Calculated properties

r2SCAN+rVV10 gives Hg2GeSe4 (space group I-42m) a computed smallest direct band-gap energy E_g,dir of 0.89 eV. When Hg2GeSe4 (low-temperature tetragonal, I-4) is measured, the band gap is 1.17 eV. r²SCAN predicts that B3 ZnO has a computed band gap E_g of 1.13 eV. In the lab, ZnO (F-43m) shows a band gap of 3.27 eV (zinc blende). PBEsol, from the optical spectrum predicts that Mg2Hg2Al (space group P3) (wavelength: 350, thickness: 10) has a plasma frequency of the conduction electrons of 6.14 eV. r2SCAN+rVV10 gives ε-GaSe a cell volume per atom of 24.6 A^3/atom. Measurements on GaSe (P-6m2) find a volume of 24.14 Å³/atom (diffraction). r2SCAN, of the electrons alone, at long wavelengths gives CaSnTe2 (space group P4/nmm) a birefringence of 1.836 and an index of refraction (n) of 4.540. a learned potential, quasi-harmonic to first order, on a structure that the potential relaxed and DFT didn't gives Ca5Ge3 (space group I4/mcm) a mean linear thermal expansivity at 300 K calculated with a machine-learned force field (MLFF) of 15.7 ppm/K, a thermodynamic Grüneisen parameter at 300 K computed with a machine-learned interatomic potential of 1.31, a MLIP-predicted isochoric thermal pressure coefficient at 300 K of 1.90 MPa/K, an axial thermal expansivity along a at T = 300 K using a machine-learned force field of 14.3 ppm/K, a linear thermal expansion coefficient along the b axis at 300 K from a machine-learned potential of 14.3 ppm/K and a coefficient of linear thermal expansion parallel to c at 300 K (machine learning force field) of 18.5 ppm/K. r²SCAN predicts that LiIr (space group P63/mmc) has an electrical resistivity of a square nanowire 8 nm wide at 300 K (r2SCAN) of 10.5 μΩ·cm. HSE predicts that Na4Hf3Se14 (space group C2/c) has a computed band gap E_g of 2.17 eV.